Simulation summary

Calculations on SrAl2TiO6 [Imm2] (-1% biaxial strain in the (010) plane) with GGA-PBE yield a total energy per atom referenced to zero strain of 2.164 meV atom⁻¹ and a mean in-plane normal stress in the tension-positive convention of -3.129 GPa.

Calculations on RbKCl2 [P4/mmm] (-2.4% uniaxial strain along [001], other dimensions held) with PBE+SOC yield a total energy per atom referenced to zero strain of 2.514 meV atom⁻¹ and a uniaxial stress (+ tensile, − compressive) of -1.155 GPa.

Calculations on La₄PdCuO₈ [C2/m, monoclinic] with GGA-PBE yield a mass density of 6.548 g/cm³, an average nearest-neighbor distance of 2.161 Å, a unit cell dimension a of 13.57 Å, a unit-cell parameter b of 3.899 Å, a lattice constant c of 8.270 Å and a lattice parameter β (conventional cell) of 98.42 deg.

With GGA-PBEsol, we obtain for rutile NbO₂ [P4₂/mnm, tetragonal] a bulk elastic modulus of 254 GPa. In experiments on NbO2 (distorted rutile (alpha), I41/a), the bulk modulus is 230 GPa (powder, equation of state from x-ray diffraction).

With PBE+D3(BJ), we obtain for Ga₈SeS₇ [P3m1, trigonal] a theoretical smallest valence-to-conduction band gap at the same k-point of 1.517 eV.

Calculations on LaScO₃ [P3m1, trigonal] with GGA-PBEsol yield a theoretical energy gap of 3.44 eV. In experiments on LaScO3 (Pnma), the band gap is 6.0 eV (onset of optical conductivity).

With GGA-PBEsol, we obtain for Ni₃Pd [Pm3̄m, cubic] (cell parameters taken from PdPt₃) an average nearest-neighbor distance of 2.760 Å and a mean bond length between the Ni site and its 12 nearest neighbours of 2.760 Å.

Calculations on Zn₂SSe [F4̄3m, cubic] with optB88-vdW yield a V/N of 21.5 Å³/atom.

Calculations on hcp Au with GGA-PBEsol yield a density of states within about 0.2 eV of the Fermi energy of 0.298 states/eV per atom and a Fermi-surface average of v_F of 12.91 10⁵ m/s.

Calculations on YNbPtZn [Pm, monoclinic] (under biaxial strain of -1% in the (001) plane) with GGA-PBE yield a V/N of 19.4 Å³/atom.

Calculations on VC [P63/mmc] (started as NiAs type) with GGA-PBE yield a V/N of 9.4 Å³/atom. Experiment gives VC (Fm-3m) a volume of 9.14 Å³/atom (diffraction).

With GGA-PBEsol, we obtain for Hf₃TiNb₂N₆ [C2/m, monoclinic] a density of states within about 0.4 eV of the Fermi energy of 0.358 states/eV per atom.